crystal & space group & case & experiment & functional & result \\
\hline
orthorhombic Ga$_3$AlP$_3$As & Amm2 & - & - & PBE & length of lattice vector a 3.935 Å; unit-cell edge length b 7.870 Å; lattice parameter c 11.12 Å; ρ$_{calc}$ 3.895 g/cm³; average nearest-neighbor distance 2.393 Å; minimum distance from P to its nearest neighbors 2.374 Å \\
Ba3Ti2SnO9 & P4/mmm & - & - & PBE & length of lattice vector a 4.081 Å; lattice parameter c 12.20 Å; ρ$_{calc}$ 6.300 g/cm³; average nearest-neighbor distance 2.180 Å; minimum distance from Ba to its nearest neighbors 2.846 Å; maximum first-shell bond length around barium 2.945 Å \\
monoclinic MgZnW$_2$O$_8$ (magnesium zinc tungsten oxide) & P2 & +1% uniaxial strain along [001] & - & PBEsol & length of lattice vector a 4.668 Å; unit-cell edge length b 5.681 Å; lattice parameter c 4.979 Å; ρ$_{calc}$ 7.362 g/cm³; average nearest-neighbor distance 1.883 Å; minimum distance from Mg to its nearest neighbors 2.069 Å \\
orthorhombic Ti$_4$VCN$_4$ & Immm & +1.6% biaxial strain in the (001) plane & - & r2SCAN & length of lattice vector a 3.038 Å; unit-cell edge length b 4.283 Å; lattice parameter c 14.85 Å; ρ$_{calc}$ 5.335 g/cm³; average nearest-neighbor distance 2.114 Å; minimum distance from N to its nearest neighbors 2.114 Å \\
tetragonal Cu$_2$HgSiSe$_4$ & I$\bar{4}$ & - & Cu2HgSiSe4 (wurtz-stannite, Pmn21): density 6.248 g/cm³ (300 K, X-ray) & PBEsol & length of lattice vector a 5.605 Å; lattice parameter c 11.25 Å; ρ$_{calc}$ 6.309 g/cm³; average nearest-neighbor distance 2.380 Å; minimum distance from Se to its nearest neighbors 2.323 Å; maximum first-shell bond length around selenium 2.635 Å \\
tetragonal Pr$_2$V$_6$AsP$_4$ & I4/mmm & - & - & PBE & length of lattice vector a 3.800 Å; lattice parameter c 30.62 Å \\
orthorhombic In$_2$GaAlAs$_4$ (indium gallium aluminum arsenide) & Pmm2 & - & - & PBE & length of lattice vector a 4.210 Å; unit-cell edge length b 8.420 Å; lattice parameter c 5.964 Å; ρ$_{calc}$ 4.917 g/cm³; average nearest-neighbor distance 2.545 Å; minimum distance from Ga to its nearest neighbors 2.522 Å \\
rhombohedral TiTaSi$_2$ (titanium tantalum silicide) & R$\bar{3}$m & - & - & PBE & length of lattice vector a 3.602 Å; lattice parameter c 17.89 Å; ρ$_{calc}$ 7.059 g/cm³; average nearest-neighbor distance 2.550 Å; minimum distance from Ta to its nearest neighbors 2.578 Å; maximum first-shell bond length around tantalum 2.578 Å \\
orthorhombic Ba$_2$ZnBiSb (barium zinc bismuth antimonide) & Ima2 & -1.2% biaxial strain in the (100) plane & - & PBE & length of lattice vector a 7.175 Å; unit-cell edge length b 14.26 Å; lattice parameter c 7.253 Å; ρ$_{calc}$ 6.004 g/cm³; average nearest-neighbor distance 3.057 Å; minimum distance from Bi to its nearest neighbors 2.876 Å \\
InSb & Immm & -1.5% biaxial strain in the (100) plane & InSb (Immm): a = 3.18 Å (synchrotron X-ray diffraction, on the paper's own axes); unstrained InSb (cubic -43m, F-43m): density 5770 kg/m³, or 5.77 g/cm³ & PBEsol & length of lattice vector a 3.211 Å; unit-cell edge length b 5.481 Å; lattice parameter c 5.900 Å; ρ$_{calc}$ 7.567 g/cm³; average nearest-neighbor distance 2.950 Å; minimum distance from Sb to its nearest neighbors 2.950 Å \\
ZnSiSe3 & Cm & at 2 GPa & - & rVV10 & length of lattice vector a 14.31 Å; unit-cell edge length b 3.593 Å; lattice parameter c 8.991 Å; ρ$_{calc}$ 4.765 g/cm³; average nearest-neighbor distance 2.389 Å; minimum distance from Si to its nearest neighbors 2.295 Å \\
orthorhombic ScPb$_2$TaO$_6$ (scandium lead tantalum oxide) & Amm2 & - & - & PBE & length of lattice vector a 8.183 Å; unit-cell edge length b 5.849 Å; lattice parameter c 5.950 Å; ρ$_{calc}$ 8.586 g/cm³; average nearest-neighbor distance 2.057 Å; minimum distance from Sc to its nearest neighbors 2.026 Å \\
trigonal Ga$_2$InP$_3$ (gallium indium phosphide) & P3m1 & - & - & r2SCAN & length of lattice vector a 3.959 Å; lattice parameter c 9.745 Å; ρ$_{calc}$ 4.359 g/cm³; average nearest-neighbor distance 2.386 Å; minimum distance from In to its nearest neighbors 2.487 Å; maximum first-shell bond length around indium 2.550 Å \\
rhombohedral Si$_2$C$_3$ & R3m & at 9 GPa & - & PBEsol & length of lattice vector a 2.767 Å; lattice parameter c 40.55 Å; ρ$_{calc}$ 3.417 g/cm³; average nearest-neighbor distance 1.719 Å; minimum distance from Si to its nearest neighbors 1.754 Å; maximum first-shell bond length around silicon 1.933 Å \\
orthorhombic InAg$_3$O$_2$ (indium silver oxide) & Cmme & at 2 GPa & - & r2SCAN & length of lattice vector a 6.163 Å; unit-cell edge length b 8.225 Å; lattice parameter c 8.282 Å; ρ$_{calc}$ 7.442 g/cm³; average nearest-neighbor distance 2.109 Å; minimum distance from Ag to its nearest neighbors 2.073 Å \\
corundum-type Ti$_2$O$_3$ & R$\bar{3}$c & -0.5% uniaxial strain along [11-20] & unstrained Ti2O3 (corundum, R-3c): a = 5.158, c = 13.611 Å (296 K); unstrained Ti2O3 (hexagonal, R-3c): density 4.6 g/cm³ (theoretical density) & PBE & length of lattice vector a 5.102 Å; ρ$_{calc}$ 4.537 g/cm³; average nearest-neighbor distance 2.019 Å \\